DFT results

Cs2AuBr (space group Fm-3m) by DFT (PBE) -> formation enthalpy -1.03 eV atom⁻¹
Cs2CuNbSe4 (space group Fddd) by r²SCAN+rVV10 -> density 4.68 g/cm^3, signed distance to the hull of all other phases (positive above) -11 meV atom⁻¹, atomisation energy per atom 4.06 eV atom⁻¹
CrO(AsO4) (space group Cc) by DFT (r2SCAN) -> total magnetic moment per atom 0.00 μB per atom
TbScS3 (space group Cmcm) by DFT (r2SCAN) -> cell volume per atom 20.8 Å³/atom
manganese germanium nitride (space group P-4m2) by r²SCAN+rVV10 -> maximum magnetic moment on an individual atom 3.65 μ_B, μ0M 0.00 T, energy of the lowest non-ferromagnetic order relative to the ferromagnetic state -463 meV per magnetic atom [experiment: MnGeN2 (phase not stated): ordered moment 4.8 μB (for Mn, 4.2 K)]
trinickel tetrasulfide (space group Fd-3m) by DFT (PBEsol) -> formation enthalpy -0.48 eV atom⁻¹ [experiment: formation enthalpy -301.1 kJ/mol (298.15 K, assessed value in thermochemical tables)]
RuB3 (space group P-6m2) by isotropic Eliashberg theory in PBEsol -> Tc (isotropic Migdal–Eliashberg) 3.5 K
manganese oxyhydroxide (space group Pmn21) by r²SCAN+rVV10 -> density 4.40 g/cm^3, signed distance to the hull of all other phases (positive above) -24 meV atom⁻¹, atomisation energy per atom 4.62 eV atom⁻¹ [experiment: MnO(OH) (manganite (γ), P21/c): density 4.3 g/cm³]
Cr3Ga (space group Pm-3n) by DFT (r2SCAN) -> shear modulus μ 71 GPa, modulus of elasticity 169 GPa
BiCuS2 (space group R-3m) by hybrid DFT (HSE06) -> computed band-gap energy 1.02 eV [experiment: BiCuS2 (Pnma): band gap 1.65 eV (approximate value)]
MnReCl6 (space group R-3) by r²SCAN with spin-orbit coupling in second variation -> orbital contribution μL to the moment of the most magnetic atom in r²SCAN 0.007 μ_B
InTeF7 (space group P1) by r²SCAN+rVV10 -> computed band-gap energy 4.36 eV
Ag2NiO2 (space group C2/m) by r²SCAN+rVV10 (remark: the magnetic order is undecided) -> maximum magnetic moment on an individual atom 0.89 μ_B, μ0M 0.00 T, magnitude of the spin polarization at the Fermi level 0.0 %, energy of the lowest non-ferromagnetic order relative to the ferromagnetic state -1 meV per magnetic atom
K2PbCr2O8 (space group R-3m) by an optimally tuned hybrid with spin-orbit coupling -> computed band-gap energy 4.06 eV
BeHF (space group P-4) by r²SCAN+rVV10 -> formation enthalpy -1.78 eV atom⁻¹
KAl2(BO3)2F (space group R32) by hybrid DFT (HSE06) -> computed band-gap energy 6.38 eV